Calculated properties

formula & symmetry & system & theory & remark & result & measured \\
\hline
intermetallic Hf2PdCu2 & P4/mbm & Pd-site Ag, 1/6 substitution & DFT-r2SCAN & - & energy of substitution 1.11 eV & - \\
zirconium niobium nickel phosphide (ZrNbNiP) & P21/m & (010) surface, film thickness 3.6 Å & DFT-r2SCAN & - & ⟨d_NN⟩ 2.372 Å; slab thickness d between the centres of the outermost atoms 2.422 Å; shortest interatomic contact 2.332 Å & - \\
AgBF5 & P4/n & F-site O (2-fold site), with 10% oxygen & HSE12s & - & DOS within ~0.4 eV of E_F 0.203 states/eV per atom & - \\
Cu2Ni3Pd2 & Cm & - & MACE-MPA-0 (machine-learned potential) & - & bulk elastic modulus 161 GPa & - \\
intermetallic Nb4Mo (110) & I4/m & film thickness 5.1 Å & DFT-HSE06 & - & DOS within ~0.2 eV of E_F 1.010 states/eV per atom & - \\
CuSiO3 & Pmma & B substituting for Cu, 1 in 8 & HSE06+D3(BJ) & not the ground state; doubtful & calculated largest eigenvalue gap in the neighborhood of the Fermi level 1.449 eV & undoped CuSiO3 (dehydrated dioptase, R-3): band gap 3.52 eV (powder, 300 K, UV-VIS reflectance) \\
intermetallic SrHg3 (0001) & P63/mmc & film thickness 7.6 Å & DFT-PBEsol & doubtful & DOS within ~0.2 eV of E_F 0.710 states/eV per atom & - \\
intermetallic Ca5Ga2Al & Fmmm & Ga-site In, 1/8 substitution & r²SCAN+SOC & - & DOS within ~0.4 eV of E_F 0.748 states/eV per atom & - \\
Fe5SiGe2 & I4/mmm & - & DFT-PBEsol & - & DOS within ~0.4 eV of E_F 0.710 states/eV per atom; spin polarization near the Fermi level 24.86 %; largest atomic spin magnetic moment 2.490 μB; magnetocrystalline anisotropy energy E_MCA (positive favors an easy axis) 0.003 meV/atom; MCA energy density (+ easy axis, − easy plane) 0.048 MJ/m³; m_L (most magnetic element) 0.000 μB & - \\
intermetallic Sc4AuAg2In & R-3m & - & HSEsol & - & DOS within ~0.4 eV of E_F 0.533 states/eV per atom & - \\
Sr2CaAsPO8 & R3m & - & DFT-r2SCAN & - & volume 13.1 A^3/atom & - \\
MgGe2O5 & Pbam & - & DFT-r2SCAN & - & E_form -2.13 eV atom⁻¹ & - \\